Simulation summary

Compound; Space group; Case; Method; Remark; Result; observed
tungsten(VI) oxytetrafluoride (WOF4); C2/c, monoclinic; with the lattice vectors of ReOF4; r2SCAN+rVV10; -; calculated direct gap Eg,dir 4.886 eV; -
Ru2Cu3PtAl6; P4/mmm, tetragonal; -; PBEsol+SOC; -; average DOS within approximately ±0.4 eV of the Fermi level 0.289 states/eV per atom; -
V2Sn; I4/mmm, tetragonal; biaxial ε∥ = +3%, (001) plane; PBEsol+DMFT; -; "largest lasting magnetic moment of any d shell in the paramagnetic regime 0.235 μB; maximum short-time (τ = 0) d-shell moment 1.958 μB; quasiparticle mass enhancement factor m*/mb 1.373"; -
YLuC3N6; Cm, monoclinic; -; DFT (PBEsol); doubtful; direction-averaged hole mass mh (harmonic mean) 1.391 m_e; -
HfMo2; Fd-3m; -; r2SCAN-L; -; mean atomic volume 18.0 Å³/atom; volume = 17.93 Å³/atom (diffraction)
TeAsI; P21/m, monoclinic; -; rev-vdW-DF2; -; calculated energy gap 0.88 eV; -
Ti2MnPt2CoAl2; P-4m2, tetragonal; -; DFT (r2SCAN); doubtful: it includes the strain energy of another functional's geometry; heat of formation -0.80 eV per atom; -
HfZr2S2Te3Se; Cm; Cm order with 38% unlike pairs; HSE06+D3(BJ); doubtful: it includes the strain energy of another functional's geometry; energy relative to the Cm ordering with 44% unlike pairs -12.83 meV per atom; -
Ir7Ni5; Pmm2, orthorhombic; with the lattice vectors of Co7Ni5; DFT (PBEsol); -; "nearest-neighbor distance averaged over all atoms 2.383 angstrom; ⟨d⟩ from the Ir site to its 12 NNs 2.471 angstrom"; -
Ge4S3Se; Pmm2, orthorhombic; -; rev-vdW-DF2; -; effective mass of electrons 0.25 m_e; -
Ta2MoCrN4; P-6m2, hexagonal; -; DFT (PBEsol); -; heat of formation -0.82 eV per atom; -
Al4InGaP4As2; Cm; +3% uniaxial strain along [001]; DFT (PBEsol); -; "direction-averaged hole mass mh (harmonic mean) 0.235 m_e; strain-induced change in total energy 6.679 meV per atom; uniaxial normal stress (compression negative) 3.306 GPa"; -
Rb3FeH6; Fm-3m; -; MACE-MPA-0 (machine-learned potential); -; mean atomic volume 15.4 Å³/atom; -
Sr2Ir; I4/mcm, tetragonal; -; DFT (r2SCAN); -; "R(589 nm) 45.79 %; real refractive index (589 nm) 2.280; extinction coefficient k at 589 nm 2.463; real refractive index (193 nm) 1.087; extinction coefficient k at 193 nm 1.069"; -
IrRhZnAl; P4222, tetragonal; -; AM05; -; calculated energy gap 0.00 eV; -
C10H12P2O4; P-1, triclinic; pressure: 2 GPa; HSE06+D3; -; "calculated direct gap Eg,dir 4.569 eV; direction-averaged hole mass mh (harmonic mean) 1.803 m_e"; -